Computed values

According to DFT-LDA, D03 Fe₃Ge has a density of states within about 0.2 eV of the Fermi level of 0.910 states/eV per atom, a mean Fermi velocity of 2.252 10⁵ m/s, a spin polarisation near the Fermi level of -3.69 % and a largest spin moment on one atom of 2.437 μB. Measurements on Fe3Ge (Pm-3m) find an ordered moment of 2.2 μB (for Fe, by magnetisation measurements).
According to OFR2, tetragonal ordered Ta₀.₅Nb₀.₅CoAl₂ (P-4m2, #115) has a density of states within about 0.2 eV of the Fermi level of 0.558 states/eV per atom.
At the TPSS level, cubic PtIn₄ (Im-3m, #229) (remark: doubtful) shows a density of states within about 0.2 eV of the Fermi level of 0.552 states/eV per atom.
According to GGA-PBEsol, hexagonal Mg₃La₃Pt₂Pd (P-62m, #189) (+1% biaxial strain in (0001), no Poisson relaxation) has a density of states within about 0.2 eV of the Fermi level of 0.731 states/eV per atom, an energy relative to the unstrained cell of 2.196 meV/atom and a mean in-plane stress, positive in tension of 1.489 GPa.